Calculated properties

## orthorhombic SnAl4O7 [Pmn21]
DFT-r2SCAN results
remark: without LO-TO splitting
highest phonon wavenumber at q = 0 (without LO–TO splitting): 1004 1/cm

## rhombohedral NiTi3Sn2P6O24 [R3]
r²SCAN+U results
remark: without LO-TO splitting
highest phonon wavenumber at q = 0 (without LO–TO splitting): 1239 1/cm

## monoclinic Sc2BaGe3O10 [P21/m]
DFT-r2SCAN results
remark: without LO-TO splitting
highest phonon wavenumber at q = 0 (without LO–TO splitting): 883 1/cm

## monoclinic SrMnSe2O6 [P21/c]
r²SCAN+U results
remark: without LO-TO splitting
highest phonon wavenumber at q = 0 (without LO–TO splitting): 820 1/cm

## monoclinic WBaO4 [P21/c]
DFT-r2SCAN results
remark: without LO-TO splitting
highest phonon wavenumber at q = 0 (without LO–TO splitting): 924 1/cm
experimental value: WBaO4 (scheelite, I41/a): highest zone-centre phonon = 926 cm⁻¹ (single crystal, 300 K, Raman scattering)

## YCu2O4 [I41/a]
DFT-r2SCAN results
remark: without LO-TO splitting
highest phonon wavenumber at q = 0 (without LO–TO splitting): 643 1/cm

## monoclinic NbMnBa2O6 [C2/c]
r²SCAN+U results
remark: without LO-TO splitting
highest phonon wavenumber at q = 0 (without LO–TO splitting): 772 1/cm

## orthorhombic Mg2ScO5B [Pbam]
DFT-r2SCAN results
remark: without LO-TO splitting
highest phonon wavenumber at q = 0 (without LO–TO splitting): 1328 1/cm

## orthorhombic HfMgSr2S5 [Cmc21]
DFT-r2SCAN results
remark: without LO-TO splitting
highest phonon wavenumber at q = 0 (without LO–TO splitting): 433 1/cm

## cubic Mo2ZnO4 [Fd-3m]
r²SCAN+U results
remark: without LO-TO splitting
highest phonon wavenumber at q = 0 (without LO–TO splitting): 624 1/cm

## cubic SnMnBa2O6 [Fm-3m]
r²SCAN+U results
remark: without LO-TO splitting
highest phonon wavenumber at q = 0 (without LO–TO splitting): 716 1/cm

## chalcopyrite BeGeAs2
DFT-r2SCAN results
remark: without LO-TO splitting
highest phonon wavenumber at q = 0 (without LO–TO splitting): 543 1/cm

## tetragonal SnMnZnO4 [P4122]
r²SCAN+U results
remark: without LO-TO splitting
highest phonon wavenumber at q = 0 (without LO–TO splitting): 649 1/cm

## Rb2NaHoF6 [I4/m]
DFT-r2SCAN results
remark: without LO-TO splitting
highest phonon wavenumber at q = 0 (without LO–TO splitting): 505 1/cm

## rhombohedral MoGaF6 [R-3]
r²SCAN+U results
remark: without LO-TO splitting
highest phonon wavenumber at q = 0 (without LO–TO splitting): 635 1/cm

## monoclinic Cu4Tl3NaTe2O12 [C2/m]
DFT-r2SCAN results
remark: without LO-TO splitting
highest phonon wavenumber at q = 0 (without LO–TO splitting): 696 1/cm

## orthorhombic Bi2Te3 [Fmm2]
r²SCAN+rVV10 results
remark: has imaginary modes; without LO-TO splitting
highest phonon wavenumber at q = 0 (without LO–TO splitting): 147 1/cm
experimental value: Bi2Te3 (tetradymite, R-3m): highest zone-centre phonon = 134 cm⁻¹ (Raman spectroscopy)

## Ba2EuNbO6 [C2/c]
DFT-r2SCAN results
remark: without LO-TO splitting
highest phonon wavenumber at q = 0 (without LO–TO splitting): 773 1/cm

## β-CrPO4
r²SCAN+U results
remark: without LO-TO splitting
highest phonon wavenumber at q = 0 (without LO–TO splitting): 1201 1/cm

## AgScSe2 [P212121]
DFT-r2SCAN results
remark: without LO-TO splitting
highest phonon wavenumber at q = 0 (without LO–TO splitting): 264 1/cm

## hexagonal ScTe [P63/mmc]
DFT-r2SCAN results
remark: without LO-TO splitting
highest phonon wavenumber at q = 0 (without LO–TO splitting): 218 1/cm

## tetragonal UCs2O4 [I4/mmm]
DFT-r2SCAN results
remark: without LO-TO splitting
highest phonon wavenumber at q = 0 (without LO–TO splitting): 667 1/cm

## h-MnLiBO3
r²SCAN+U results
remark: without LO-TO splitting
highest phonon wavenumber at q = 0 (without LO–TO splitting): 1342 1/cm

## Ba2CaIrO6 [Fm-3m]
DFT-r2SCAN results
remark: without LO-TO splitting
highest phonon wavenumber at q = 0 (without LO–TO splitting): 775 1/cm

## trigonal Cu2Mg2Sr3Sb4 [P-3m1]
r²SCAN+rVV10 results
remark: without LO-TO splitting
highest phonon wavenumber at q = 0 (without LO–TO splitting): 260 1/cm

## rhombohedral ordered Mg0.5Hg0.5S [R3m]
DFT-r2SCAN results
remark: without LO-TO splitting
highest phonon wavenumber at q = 0 (without LO–TO splitting): 331 1/cm

## monoclinic Li3TeO4H [P21/m]
r²SCAN+rVV10 results
remark: without LO-TO splitting
highest phonon wavenumber at q = 0 (without LO–TO splitting): 3780 1/cm

## tetragonal Cu2BaO4 [I41/a]
DFT-r2SCAN results
remark: without LO-TO splitting
highest phonon wavenumber at q = 0 (without LO–TO splitting): 675 1/cm

## hexagonal CeBr3 [P63/m]
r²SCAN+U results
remark: without LO-TO splitting
highest phonon wavenumber at q = 0 (without LO–TO splitting): 157 1/cm

## monoclinic ZnC4O4·2H2O [C2/c]
DFT-r2SCAN results
remark: without LO-TO splitting
highest phonon wavenumber at q = 0 (without LO–TO splitting): 3543 1/cm

## Sr4Bi2O [P21/m]
r²SCAN+rVV10 results
remark: without LO-TO splitting
highest phonon wavenumber at q = 0 (without LO–TO splitting): 414 1/cm

## TlClO4 [Pnma]
DFT-r2SCAN results
remark: without LO-TO splitting
highest phonon wavenumber at q = 0 (without LO–TO splitting): 1169 1/cm